First-principles data

| crystal | space group | system | theory | remark | result | experiment |
|---|---|---|---|---|---|---|
| CaC2N2Se2 | C2/c | +3.6% axial strain in the [010] direction | r2SCAN meta-GGA | - | calculated smallest direct gap 3.414 eV | - |
| BaCa2Bi2 | P-3m1 | - | DFT (PBEsol) | - | mean electron mass 0.48 electron masses | - |
| BeZnSnPbSb4 | I-4 | - | PET-OMat-S (machine-learned potential) | - | elastic constant C44 28.07 GPa; Poisson's ratio (Hill average) 0.282; longitudinal speed of sound in a polycrystal 3.446 km/s; transverse speed of sound in a polycrystal 1.898 km/s; elastic Debye temperature 199.8 K | - |
| BaCa2Pb3S6 | C2/m | - | PET-MAD-S 1.6+D3(BJ) (machine-learned potential) | - | bulk modulus 54 GPa | - |
| NbAg2Au2 | Cm | - | r2SCAN meta-GGA | - | density 13.47 g/cm³; mean distance to the nearest neighbour 2.805 Å; lattice constant a 9.062 Å; lattice constant b 4.213 Å; lattice constant c 6.390 Å; β of the conventional cell 134.8 ° | - |
| SrAlGa4 | P6/mmm | - | HISS | - | volume 20.6 Å³ per atom | - |
| NbSi5C4Ge2 | P3m1 | - | SevenNet-0 (machine-learned potential) | - | volume 13.9 Å³ per atom | - |
| MoZn3 | P4/mmm | lattice parameters set to TaZn3 values | HSE06 hybrid DFT | - | density of states within about 0.2 eV of the Fermi level 0.514 states/eV per atom; mean Fermi velocity 4.502 10⁵ m/s | - |
| Cu3PSe4 | I-42m | - | LDA+U | doubtful | mean electronic relative permittivity 11.09; long-wavelength refractive index (mean over directions) 3.330 | - |
| FrRbSeS3 | Cm | - | HSE12s | doubtful: it includes the strain energy of another functional's geometry | energy of mixing from FrRbSe4 and FrRbS4 in the C2/m structure 12.18 meV/atom | - |
| K2AuCl4 | P4/mmm | - | HSEsol | doubtful: a missing or small moment may come from starting with too little spin, or none | calculated band gap 0.00 eV | - |
| CaPbHf2O6 | Imm2 | lattice parameters set to SrPbHf2O6 values | DFT (PBEsol) | - | mean distance to the nearest neighbour 2.170 Å; mean distance from the Ca site to its 5 nearest neighbours 2.454 Å | - |
| Au2AgPdIn2 | P-4m2 | - | PET-OMat-S (machine-learned potential) | - | lowest optical phonon at the zone centre (negative if imaginary) 52.51 cm⁻¹ | - |
| MgCdSTe | R3m | (0001) plane strained biaxially by -1% | DD-r2SCANH | - | calculated smallest direct gap 1.967 eV | - |
| Lu2O3 | R-3 | - | DFT-LDA | - | calculated band gap 3.62 eV | Lu2O3 (cubic, Ia-3): band gap = 5.8 eV |
| La2P | I41/amd | - | HSE06 hybrid DFT | - | density of states within about 0.2 eV of the Fermi level 0.952 states/eV per atom; shear modulus (Hill average) 27.63 GPa; Young's modulus (Hill average) 68.46 GPa; elastic constant C11 132.8 GPa; elastic constant C12 11.72 GPa; elastic constant C13 15.62 GPa | - |
| L12 Ni3Co | Pm-3m | - | HSE06 hybrid DFT | - | density of states within about 0.2 eV of the Fermi level 0.750 states/eV per atom; spin polarisation near the Fermi level -75.62 %; largest spin moment on one atom 2.135 μB | Ni3Co (Fm-3m): ordered moment = 1.9 μB (for Co, neutron diffraction) |
| CaB2GeO6 | R-3 | - | r2SCAN meta-GGA | - | volume 10.1 Å³ per atom | - |
| KB2BiO6 | R-3 | - | SevenNet-l3i5 (machine-learned potential) | - | volume 14.2 Å³ per atom | - |
| SrAl2HfO6 | R3 | - | DFT (PBEsol) | - | shear modulus (Hill average) 96.44 GPa; Young's modulus (Hill average) 242.3 GPa; elastic constant C11 354.6 GPa; elastic constant C12 137.2 GPa; elastic constant C13 71.45 GPa | - |
| 2H-SiC | - | -1.2% axial strain in the [1-100] direction | SevenNet-l3i5 (machine-learned potential) | - | volume 10.4 Å³ per atom | unstrained SiC (P63mc): volume = 10.34 Å³/atom (diffraction) |
| PtIn4 | Pm-3m | - | DFT (PBEsol) | - | energy of formation -0.07 eV per atom | - |
| WCo | Pmma | (001) plane strained biaxially by +1.5% | r2SCAN meta-GGA | without LO-TO splitting | top optical phonon 266 cm⁻¹ | - |
| ScPt2Ga4 | R-3m | - | DFT (PBEsol) | - | volume 16.4 Å³ per atom | - |